crystal & space group & case & method & calculated lowest direct bandgap [eV] & measured \\
\hline
Hf3ZrO8 & P-4m2 & - & r2SCAN meta-GGA & 4.855 & - \\
NaMnAs & P4/nmm & +6.75% shear strain between [110] and [001] & DFT (PBEsol) & 0.606 & - \\
HfSiC$_{2}$ & #160 & uniaxial [1-100] strain of +1.5%, laterally clamped & r2SCAN meta-GGA & 1.590 & - \\
ordered Mg$_{0.5}$Hg$_{0.5}$Se$_{0.5}$Te$_{0.5}$ & #25 & - & HSE06 hybrid DFT & 1.240 & - \\
ordered LiIn$_{0.5}$Ga$_{0.5}$O$_{2}$ & #187 & - & HSE03 & 3.238 & - \\
CdAs$_{2}$O$_{6}$ & #162 & biaxial ε$_{∥}$ = +3%, (0001) plane & GW (G₀W₀@PBE) & 3.413 & - \\
TiO$_{2}$(B) & - & biaxial ε$_{∥}$ = -3%, (001) plane & DFT (PBE) & 3.287 & unstrained TiO2 (anatase, I41/amd): smallest direct gap 3.5 eV \\
ordered Mg$_{0.25}$Zn$_{0.75}$O & #156 & biaxial ε$_{∥}$ = +2.4%, (11-20) plane & GW (G₀W₀@PBEsol) & 2.330 & Mg0.25Zn0.75O (alloy, wurtzite, P63mc): band gap 3.8 eV (film, 300 K, optical absorption) \\
GeSn$_{2}$N$_{4}$ & #11 & +2% axial strain in the [001] direction & HSE06@PBE & 1.740 & - \\
Rb$_{2}$TeCl$_{3}$Br$_{3}$ & #160 & lattice parameters set to K$_{2}$TeCl$_{3}$Br$_{3}$ values & r²SCAN+rVV10 & 2.618 & - \\
ordered Mg$_{0.5}$Zn$_{0.5}$O & #156 & biaxial ε$_{∥}$ = +1.5%, (0001) plane & mBJ & 3.431 & Mg0.5Zn0.5O (alloy, P63mc): band gap 4.5 eV (film) \\
4H-Si & - & - & B3LYP & 2.632 & Si (Fd-3m): smallest direct gap 3.37 eV (298 K) \\